Simulation summary

crystal, symmetry, case, method, remark, result, expt.
Cd2HgSTe2, Imm2, -, r2SCAN, -, volume 31.9 Å³/atom, -
palladium monogermanide, -, "slab cut parallel to the (001) plane, approximately 10 Å thick, with Al on the outermost Ge sites", r2SCAN+rVV10, -, work function 4.19 eV, -
monoclinic Ge2SSe, P21/m, "ultrathin sheet, 2 ML", LAK, -, theoretical smallest direct gap 1.596 eV, "bulk Ge2SSe (alloy, Pnma): smallest direct gap = 1.38 eV (polarised absorption and photoreflectance)"
InGaSeTe, P-6m2, "Bi substituting for Se, 12.5% Bi", PBE+D3(BJ), "doubtful: the moment doesn't fit the electron count, so bands are partly filled on this k-mesh", net spin moment of the cell 0.771 μB; largest spin moment on one atom 0.075 μB, -
orthorhombic Ru2Pt, Immm, "(001) facet, thickness t = 16.5 Å", LDA, -, work function 4.41 eV, -
trigonal Ga2TeSe, P-3m1, "ultrathin sheet, 2 ML", PBE+D3(BJ), -, electron affinity 3.92 eV, -
monoclinic NiTi, P21/m, -, PBEsol, -, density of states within about 0.2 eV of the Fermi level 0.761 states/eV per atom; mean Fermi velocity 2.071 10⁵ m/s, -
fcc indium, -, "neutral H_i, pure-element reservoirs, 27-atom supercell", SevenNet-0 (machine-learned potential), -, formation energy 0.73 eV, -